First-principles data

formula; symmetry; method; polycrystalline shear modulus G [GPa]; tensile modulus (isotropic) [GPa]; isotropic Poisson ratio ν; elastic stiffness c11 [GPa]; elastic stiffness c12 [GPa]; elastic stiffness c13 [GPa]; lab value
sillenite Bi12TiO20; -; rVV10; 31.4; 80.0; 0.275; 120; 28.8; 28.8; C11 112 GPa (295 K, piezoelectric resonance), C12 28 GPa (295 K)
chalcopyrite zinc tin phosphide; I-42d; BLYP; 36.9; 90.0; 0.221; 87.7; 36.7; 36.7; -